First-principles data

K4FeCrO8 [Cm] | r²SCAN+U | density: 2.81 g/cm³ | energy above competing phases: 50 meV/atom
Li2ThBi2 [P-3m1] | r²SCAN with spin-orbit coupling | spin splitting at the valence edge in r2SCAN: 0.000 meV | Rashba coefficient of the valence edge in r2SCAN: 0.00 eV Å | spin splitting at the conduction edge in r2SCAN: 0.000 meV | Rashba coefficient of the conduction edge in r2SCAN: 0.00 eV Å | valley splitting of the valence edge in r2SCAN: 0.000 meV
P in Si(001) at +2% strain under Cl at Δμ = −0.57 eV | DFT-r2SCAN | surface energy: 0.968 J/m² | clearing potential: -1.01 eV | distance to a phase boundary: 0.44 eV
HfNI [Pmmn] | DFT-r2SCAN | electronic permittivity by r2SCAN: 5.56
LaIrAs [I41md] | DFT-r2SCAN | net moment: 0.00 μB per atom
KYTe2 [R-3m] | r²SCAN+rVV10 | energy of formation: -1.67 eV per atom
Tl3SbO3 [P21/c] | r²SCAN+rVV10 | density: 8.55 g/cm³ | energy above competing phases: 2 meV/atom | cohesive energy: 3.65 eV/atom
HgSnF6 [R-3] | DFT-HSE06 | calculated band gap: 4.51 eV
10^20 cm⁻³ Ga-doped Si–28 at.% Ge grown at a temperature of 800 °C | Our DFT code (r²SCAN) (remark: an upper limit) | log10 of the compensating charge per cm³: 12
TmPdIn [P-62m] | DFT-r2SCAN (remark: 4f moments left out) | net moment: 0.00 μB per atom
Au overlayer formed on −2%-strained Pd(100) at T = 330 K and F = 0.1 ML s⁻¹ | PBE barriers and bonds in kinetic Monte Carlo | log10 of the islands per cm²: 12.48 | seed left bare at 1 ML: 3.04 %
BaPaIr2 [Pmmn] | DFT-r2SCAN | density: 12.13 g/cm³ | energy above competing phases: 62 meV/atom | cohesive energy: 6.31 eV/atom | states at Fermi level: 0.88 per eV per atom
Ti(HPO3)2 [P-3] | r²SCAN+rVV10 | volume: 11.4 Å³ per atom
CoFe2AsTe5 [P-1], (100) surface | r²SCAN+rVV10 | surface energy: 0.57 J/m²
LuBiCl6(10-11) [R-3], against: GaAs | band alignment (HSE06, as a correction to r²SCAN+rVV10) | barrier for electrons from GaAs by HSE06: 0.79 eV | barrier for holes from GaAs by HSE06: 2.40 eV | limiting barrier from GaAs by HSE06: 0.79 eV
Y3In5 [Cmcm], (111) surface | DFT-PBE | surface energy: 0.81 J/m²
Zn2Th5As2N6 [P-3m1] | DFT-r2SCAN | density: 9.39 g/cm³ | energy above competing phases: 20 meV/atom | cohesive energy: 6.02 eV/atom
SnS:Na (N_Na = 10^19.8 cm⁻³, T_growth = 495 °C, anion share = 1) | VASP (PBEsol with hybrid band edges) | log10 of the holes per cm³: 19.81 | log10 of the compensating charge per cm³: 14.13 | log10 of the solubility per cm³: 20.22 | supersaturation: -0.159 eV
NdIrSi3H [Cm] | DFT-r2SCAN (remark: 4f moments left out) | net moment: 0.00 μB per atom
CF3PH2 at a Ge dimer site on −2%-strained Si(100) | PySCF (PBE-D3) | binding energy of the intact molecule: 0.745 eV | barrier to moving the hydrogen: 0.469 eV | binding energy of the split molecule: 1.98 eV | energy released on splitting: 1.24 eV
2H-tungsten disulfide [P63/mmc] | DD-r²SCANH with spin-orbit coupling | excess of the least direct gap over the band gap by DD-r2SCANH: 0.56 eV
diplatinum silicide(001) [I4/mmm] | DFT-r2SCAN | work function: 5.07 eV [experiment: Pt2Si (I4/mmm): work function = 5.6 eV]
LaNi2Si2 [I4/mmm], (001) surface, no spin | DFT-r2SCAN | surface energy: 1.47 J/m²
Rh2TiTe4 [C2/m] | DFT-r2SCAN | density: 7.63 g/cm³ | energy above competing phases: 38 meV/atom | cohesive energy: 4.10 eV/atom | states at Fermi level: 0.29 per eV per atom
CsMgPt5Bi2 [P4/mmm] | r²SCAN+rVV10 | bulk modulus: 59 GPa | shear modulus: 35 GPa | Young's modulus: 88 GPa
LiPN2 [I-42d] | DFT-r2SCAN | volume: 9.3 Å³ per atom [experiment: volume = 9.31 Å³/atom (diffraction)]
sodalite-type Mg4P6N12S | DFT-r2SCAN | shear modulus: 78 GPa | Young's modulus: 201 GPa
ZrNBr [R-3m] | HSE06+D3 | volume: 17.9 Å³ per atom [experiment: ZrNBr (Pmmn): volume = 21.37 Å³/atom (diffraction)]
ZrO2: monoclinic ZrO2 with 1 N, 1 Ti and 1 H added, and 1 Zr removed, in charge state −2, structure 3d5efc | Our DFT code (PBEsol) | energy from the start: -2.06 eV
PtTeS [P3m1] | r²SCAN+D4 | energy of formation: -0.39 eV per atom
Lu2Ni2I [P63/mmc] | r²SCAN+rVV10 | energy of formation: -0.67 eV per atom
LaRh3 [R-3m] | DFT-r2SCAN | energy of formation: -0.55 eV per atom